Calculations on beta-VO(PO4) with DFT-HSE06 yield a computed band gap of 3.30 eV.
Calculations on cubic CaSiO3 perovskite (Pm-3m) with DFT-r2SCAN yield a computed band gap of 4.89 eV.
With DFT-HSE06, we obtain for double perovskite Sr2CaTeO6 a computed band gap of 5.39 eV. In the lab, Sr2CaTeO6 (P21/c) shows a band gap of 3.75 eV (monoclinic double perovskite, ceramic, UV-vis diffuse reflectance).
Calculations on TlInBr4Cl2 (C2/m) with DFT-HSE06 yield a computed band gap of 2.66 eV.
Calculations on the thallium iridium sulfide TlIrS2 (R-3m) with r²SCAN+rVV10 yield a computed band gap of 0.00 eV.
With HSE06+D3, we obtain for TaS2Cl2 (C2/m) a computed band gap of 2.15 eV.
Calculations on orthorhombic Bi2Se3 (Pnma) with DFT-HSE06 yield a computed band gap of 1.53 eV. As measured, Bi2Se3 (phase not stated) has a band gap of 0.3 eV (approximate value).
With DFT-r2SCAN, we obtain for the barium palladium phosphide BaPd2P2 (P4/mmm) a computed band gap of 0.00 eV.
With r²SCAN+rVV10, we obtain for Sc3BTe (Pm-3m) a computed band gap of 0.00 eV.
Calculations on Pb2WO5 (C2/m) with DFT-HSE06 yield a computed band gap of 3.99 eV. In experiments on it, the band gap is 3.9 eV (powder, UV/Vis reflectance absorption edge).
Calculations on the thulium bismuth sulfide TmBiS3 (R-3) with DFT-HSE06 (remark: 4f levels left out) yield a computed band gap of 2.44 eV.
Calculations on NbS2Cl2 (C2/m) with DFT-HSE06 yield a computed band gap of 2.40 eV. In the lab, it shows a band gap of 1.89 eV (single crystal, 298 K, indirect, optical absorption).
With r²SCAN+rVV10, we obtain for the lutetium aluminum oxide LuAlO3 (R3c) a computed band gap of 6.07 eV.
With DFT-r2SCAN, we obtain for the actinium nickel gallium germanide AcNiGaGe2 (I4mm) a computed band gap of 0.00 eV.
With DFT-HSE06, we obtain for the magnesium oxide MgO (Fm-3m) a computed band gap of 6.54 eV. Experimentally, it has a band gap of 7.6 eV.
With GW (G₀W₀@r²SCAN), we obtain for ZrGeO4 (I4_1/amd) a computed band gap of 6.89 eV.
With r²SCAN+rVV10, we obtain for the lithium silver oxide LiAgO2 (I4_122) a computed band gap of 1.14 eV.
Calculations on LiInSiO4 (Pnma) with DFT-HSE06 yield a computed band gap of 5.15 eV.
Calculations on ThAu2Bi (Fm-3m) with DFT-PBE yield a computed band gap of 0.00 eV.
Calculations on NbOBr2F (Cmcm) with DFT-HSE06 yield a computed band gap of 1.84 eV.
Calculations on the copper iodide CuI (Fm-3m) with DFT-HSE06 yield a computed band gap of 0.89 eV. Experiment gives CuI (F-43m) a band gap of 2.95 eV.
With DFT-HSE06, we obtain for zinc-blende GaAs a computed band gap of 1.45 eV. When it is measured, the band gap is 1.4 eV (zincblende).
Calculations on MgMoO4·H2O (C2/c) with DD-r²SCANH with spin-orbit coupling yield a computed band gap of 7.73 eV.
With r²SCAN+D4, we obtain for Mo2O5Cl2 (C2) a computed band gap of 2.07 eV.